First-principles data

Calculations on Eu₂BiO₂ (I4/mmm) with DFT-r2SCAN yield a net spin moment of 2.51 μ_B/atom.
With DFT-r2SCAN, we obtain for ScNbNi₂Sn₂ (R3m) a formation energy of -0.58 eV/atom.
Calculations on KMn₃AsS₂ (Immm) with DFT-r2SCAN yield a highest magnetic moment on any atom of 3.90 μ_B and a μ0M of 0.00 T.
Calculations on TaVW2 (Immm) with DFT-r2SCAN yield a crystallographic density Dx of 15.86 g/cc, a cohesive energy of the solid of 7.20 eV/atom and an electronic density of states at the Fermi level N(EF) of 0.86 per eV per atom.
Calculations on AlO(OH) (R3m) with optB86b-vdW yield a net spin moment of 0.00 μ_B/atom.
Calculations on B₂H₅Cl (P2₁/m) with r2SCAN+rVV10 yield a formation energy of -0.23 eV/atom.
With r2SCANh, we obtain for LuSF (P4/nmm) a net spin moment of 0.00 μ_B/atom.
With DFT-r2SCAN, we obtain for ZrB12 (Fm-3m) a calculated energy gap of 0.00 eV. As measured, it has a band gap of 0 eV (a metal, no gap).
With r2SCAN linear response, Monte Carlo, we obtain for Sr₇Co₂O₁₀ (Immm) (transition: Néel) a Néel temperature from linear-response theory of 201 K.
Calculations on K2BiTaO6 (R-3m) with DFT-HSE06 yield a calculated smallest direct band-gap energy Eg,dir of 1.12 eV.
With DFT-HSE06, we obtain for BaCuScTeS₂ (Cmcm) a calculated energy gap of 0.95 eV.
Calculations on CaMg₅N₄ (R3m) with DFT-r2SCAN yield a crystallographic density Dx of 2.80 g/cc and a cohesive energy of the solid of 3.86 eV/atom.
With r2SCAN+U, we obtain for SrMn₂O₈ (Fddd) a formation energy of -1.42 eV/atom.
Calculations on Tl₂PbBr₄ (Cc) with r2SCAN+rVV10 yield an incompressibility of 25 GPa.
Calculations on IrTe2 (P-3m1) with the RPA on formation and cohesion (on PBE's orbitals) yield a RPA formation energy of -0.28 eV/atom and an atomisation energy per atom within the random phase approximation (RPA) of 4.04 eV/atom.
With DFT-r2SCAN, we obtain for VFe (Cmmm) a crystallographic density Dx of 7.29 g/cc, an E_compound − E_competing phases of 79 meV per atom, a cohesive energy of the solid of 4.70 eV/atom and an electronic density of states at the Fermi level N(EF) of 0.67 per eV per atom.